Calculated properties

When the (11-22) face of LuBeGe (P-6m2, no. 187) is calculated with r2SCAN+rVV10, the E_vac − EF is 4.0 eV.

When AlZr3N2 (P63/mmc, no. 194) is calculated with r2SCAN+rVV10, the cell volume per atom is 15 Å3/atom.

We ran hybrid DFT (HSE06) on Pt3Zr(SO4)4 (P1, no. 1) and found that its computed minimum vertical gap between the valence and conduction bands is 2.20 eV.

When CaAgBi (P63mc, no. 186) is calculated with DFT (r2SCAN), the density is 7.42 g/cm³, the E_compound − E_competing phases is -26 meV per atom and the E_coh per atom is 3.06 eV per atom.

We ran evGW0 from r2SCAN on AlNbCl8 (Cmcm, no. 63) and found that its evGW0 direct band gap is 5.24 eV.

When CaAu3Sn2 (Pnma) is calculated with DFT (r2SCAN), the computed VBM–CBM gap is 0.0 eV.

Experiment gives W (Pm-3n) a volume of 16.42 Å³/atom (diffraction). We ran DFT (r2SCAN) on A15 W and found that its cell volume per atom is 16 Å3/atom.

We ran DFT (r2SCAN) on Cs3Mo15Te17 (P63/m) and found that its heat of formation is -0.5 eV per atom.